DFT results

compound, space group, experimental value, theory, remark, result
Nd4O22Si4V5, "P-1, #2", -, HSE, 4f moments left out, magnitude of the largest V magnetic moment within atomic spheres 1.53 Bohr magnetons
Pr(NH2SO3)3·2H2O, "P-1, #2", -, r2SCAN+rVV10, -, conduction-band effective mass 6.00 m_0
Ag5ScZn6, "Immm, #71", -, r²SCAN, -, volume-specific absorption cross-section σ_abs/V of a small sphere in H₂O (400–700 nm) 14 μm²/μm³; volume-specific absorption cross-section σ_abs/V of a small sphere in H₂O (700–1350 nm) 2.7 μm²/μm³
Cu2Ni2P4Sr3, "P-3m1, #164", -, r²SCAN, -, imaginary dielectric function ε_2 (interband only) at 3 eV 6.9; imaginary dielectric function ε_2 (interband only) at 5 eV 6.7
In2Sr2Zn15, "R-3m, #166", -, r²SCAN, -, mean Bader atomic volume of strontium 18.4 Å³; mean Bader atomic volume of zinc 16.8 Å³; mean Bader atomic volume of indium 21.1 Å³
Sr2YPd4Ga3, P-4m2, -, r²SCAN, -, modulus of elasticity in shear 20.2 GPa; elastic modulus 55.7 GPa; Poisson ratio 0.38; D_calc 6.95 g/cm3; inverse volume compressibility 76.2 GPa; A_U 0.23
CCl2OS, "P21/c, #14", "volume = 22.16 Å³/atom (130 K, diffraction)", r2SCAN+rVV10, -, cell volume per atom 20.8 A^3/atom
HfI2Br2, P2/c, -, r2SCAN+rVV10, -, calculated VBM–CBM gap 2.61 eV